First-principles data

| formula | symmetry | functional | result | observed |
|---|---|---|---|---|
| glaserite-type K3ScV2O8 | - | r²SCAN+rVV10 | atomic volume 14.9 Å³ per atom | volume = 15.36 Å³/atom (293 K, diffraction) |
| BaNpO4 | Pbcm | r2SCAN meta-GGA | maximum on-site magnetic moment 0.91 Bohr magnetons; net magnetization 0.00 T; FM stabilisation energy against the most favourable competing order -5 meV per magnetic atom | - |